Simulation summary

DFT (LDA) run on CsCl-type ZrRu, +2.4% biaxial strain parallel to (001) (remark: without LO-TO splitting) finished: maximum zone-center phonon frequency (no LO-TO splitting) = 179 cm^-1
GFN1-xTB (tight binding) run on AlB3N4 [R3m], at 3 GPa finished: mean atomic volume = 7.1 Å3/atom
DFT (LDA) run on Sr3Hf2TaO9 [P4/mmm] (remark: doubtful: it includes the strain energy of another functional's geometry) finished: ΔE_f = -3.52 eV per atom
HSE06@PBE run on GaSbSe2Te, two-dimensional crystal finished: theoretical minimum direct band gap = 1.267 eV
DFT-PBE run on Ge3SiO8 [P2/m] finished: average Ge-site bond length (6 nearest neighbors) = 1.908 angstrom
optB88-vdW run on GeSnN2 [R-3m] (remark: without LO-TO splitting) finished: maximum zone-center phonon frequency (no LO-TO splitting) = 423 cm^-1
DFT-PBEsol run on SiC [Imm2] finished: crystal density = 3.153 g/cc, average nearest-neighbor distance = 1.847 angstrom, length of lattice vector a = 3.019 angstrom, b = 3.093 angstrom, c lattice constant = 22.62 angstrom, average C-site bond length (4 nearest neighbors) = 1.853 angstrom [observed: SiC (α, P63mc): density = 3.17 g/cm³ (ceramic, sintered with B and Al additions, about 99% dense)]
DFT-PBEsol run on ilmenite CdSnO3 [R-3] finished: electron band mass = 0.16 m0
DFT-PBEsol run on AgCuSnSe3 [Cm], -0.75% axial strain in the [100] direction finished: length of lattice vector a = 13.50 angstrom, b = 4.152 angstrom, c lattice constant = 5.835 angstrom, crystal density = 5.900 g/cc, average nearest-neighbor distance = 2.446 angstrom, minimum first-shell distance around Cu = 2.372 angstrom
DFT-PBEsol run on AlGa3N4 [P3m1], -1.5% uniaxial strain along [11-20] finished: electron band mass = 0.21 m0
DFT (LDA) run on Hg6S5Se [P3m1] finished: mean atomic volume = 25.2 Å3/atom
DFT-PBEsol run on low cristobalite (SiO2) (remark: without LO-TO splitting) finished: maximum zone-center phonon frequency (no LO-TO splitting) = 1180 cm^-1 [observed: highest zone-centre phonon = 1196 cm⁻¹ (powder, infrared spectroscopy)]
DFT-PBE run on Ti2CN [P4/mmm], at 2 GPa finished: density of electronic states g(E) within roughly 0.2 eV on either side of the Fermi level = 0.307 states/eV per atom, avg. Fermi velocity v_F = 6.114 10⁵ m/s
DFT-PBEsol run on Ti4TaC5 [I4/mmm], same cell size and shape as Zr4TaC5 finished: average nearest-neighbor distance = 2.267 angstrom, average Ti-site bond length (6 nearest neighbors) = 2.310 angstrom
PBE+U run on Mn4Au3AgO12 [Im-3] finished: highest spin moment of any atom = 3.900 Bohr magnetons
DFT-PBEsol run on CsAgO [I4/mmm], started as I-4m2 finished: crystal density = 5.406 g/cc, average nearest-neighbor distance = 2.338 angstrom, length of lattice vector a = 10.13 angstrom, c lattice constant = 6.146 angstrom, d_min(Ag–any atom) = 2.035 angstrom [observed: a = 10.243, c = 6.168 Å (diffraction); CsAgO (KAgO type, I-4): density = 5.26 g/cm³ (X-ray density)]